AlInO₃ [Cm, No. 8], ε_biax = +2% in the (010) plane, all other strains zero / GGA-PBE / strain energy per atom: 7.806 meV atom⁻¹ / average in-plane stress (tensile positive): 5.513 GPa
Ge₃Sn [R3m, No. 160], uniaxial [11-20] strain of +3% / GFN1-xTB (tight binding) / strain energy per atom: 4.895 meV atom⁻¹ / uniaxial normal stress (compression negative): 1.836 GPa
ZrGeTe [P4/nmm, No. 129] / GGA-PBE / unit-cell parameter a: 3.804 angstrom / length of lattice vector c: 9.477 angstrom / density ρ: 7.059 g/cc / average nearest-neighbour interatomic distance: 2.846 angstrom; vs experiment: a = 3.867, c = 8.579 Å (tetragonal ZrSiS-type (PbFCl-type), single crystal, 300 K, single-crystal X-ray diffraction), density 7.51 g/cm³ (tetragonal, directly measured, not X-ray)
Mo₂S₃Se [Pmn2₁, No. 31] / rev-vdW-DF2 / calculated energy gap: 0.83 eV; vs experiment: Mo2S3Se (alloy, P63/mmc): optical gap 1.79 eV (1 layer, photoluminescence)
Nb2CoNi [Pmmm] / PET-OMat-S (machine-learned potential) / G_Hill: 39.24 GPa / VRH Young's modulus: 110.1 GPa / VRH Poisson's ratio: 0.403 / longitudinal acoustic velocity (polycrystalline average): 5.230 km/s / transverse sound velocity vt of the polycrystalline aggregate: 2.110 km/s / Debye temperature derived from elastic moduli: 293.1 K
VNbTiN₃ [C2/c, No. 15] / GGA-PBE / cell volume per atom: 9.8 Å^3/atom
Ti₃ZrO₈ [P-4m2, No. 115], -2.4% (110) biaxial strain / rigid-ion Morse (force field) / strain energy per atom: 12.57 meV atom⁻¹ / average in-plane stress (tensile positive): -6.990 GPa
ZnSbBiO [P4/nmm], at 3 GPa / r²SCAN / cell volume per atom: 19.5 Å^3/atom
Sn₆PrLu [P4/mmm, No. 123], -0.8% (001) biaxial strain / GGA-PBE / strain along the (001) plane normal: 1.132 %
Ni₃CoSi₈ [Pm-3m, No. 221] / DFT-LDA (remark: doubtful) / density of states within about 0.4 eV of the Fermi energy: 0.189 states/eV per atom
ZrHf₃S₈ [P-4m2, No. 115] / MACE-MPA-0 (machine-learned potential) / cell volume per atom: 20.7 Å^3/atom
anatase titanium(IV) oxide, -0.5% (110) biaxial strain / GGA-PBEsol / unit-cell parameter a: 3.774 angstrom / length of lattice vector c: 9.516 angstrom / density ρ: 3.914 g/cc / average nearest-neighbour interatomic distance: 1.929 angstrom / shortest O–neighbor distance in the first coordination shell: 1.929 angstrom / longest O–neighbour distance in the first coordination sphere: 1.981 angstrom; vs experiment: unstrained TiO2 (anatase, I41/amd): a = 3.785, c = 9.514 Å, density 3.79 g/cm³ (single crystal)
cuprite red copper oxide / revPBE / cell volume per atom: 13.7 Å^3/atom; vs experiment: volume 12.97 Å³/atom (diffraction)
Mg2NiF6 [P42/mnm] / r²SCAN / magnetic moment: 0.22 μB/atom
Ga7Te10 [R32], +1% biaxial strain in the (0001) plane / GGA-PBE / unit-cell parameter a: 14.86 angstrom / length of lattice vector c: 18.10 angstrom / density ρ: 5.078 g/cc / average nearest-neighbour interatomic distance: 2.636 angstrom / shortest Te–neighbor distance in the first coordination shell: 2.586 angstrom / longest Te–neighbour distance in the first coordination sphere: 2.724 angstrom; vs experiment: unstrained Ga7Te10 (R32): a = 14.323, c = 17.855 Å (diffraction)
GeC (germanium carbide) [P3m1, No. 156] / DFT-LDA / elastic stiffness coefficient c33: 491.9 GPa / elastic stiffness coefficient c44: 146.4 GPa / VRH Poisson's ratio: 0.166 / Vickers hardness predicted by an empirical model: 25.63 GPa / longitudinal acoustic velocity (polycrystalline average): 8.305 km/s / transverse sound velocity vt of the polycrystalline aggregate: 5.254 km/s